Computed values

Ca19In8N7 (space group Fm-3m) by DFT (r2SCAN) => K0 51 GPa
YWB4 (space group Pbam) by r2SCAN+rVV10 => K0 232 GPa
FeGe8As7Te20 (space group Cm) by r2SCAN+rVV10 => K0 35 GPa
Li2SmAu3 (space group P63/mmc) by DFT (r2SCAN) => K0 70 GPa
SrZrNi2As2 (space group P63/mmc) by DFT (r2SCAN) => K0 105 GPa
ReAs4 (space group P-1) by DFT (r2SCAN) => K0 123 GPa
zircon-type ScVO4 by DFT (r2SCAN) => K0 165 GPa; vs measured: bulk modulus = 178 GPa (zircon, 300 K, high-pressure powder XRD)
Ba3CaTi4O12 (space group I4mm) by r2SCAN+rVV10 => K0 125 GPa
Li2TeO4 (space group P4122) by r2SCAN+D4 => K0 78 GPa
In4As3N (space group P-43m) by DFT (r2SCAN) => K0 69 GPa
MgZrO3 (space group R-3) by DFT (r2SCAN) => K0 156 GPa
HfNb6Mo2 (space group C2/m) by DFT (r2SCAN) => K0 179 GPa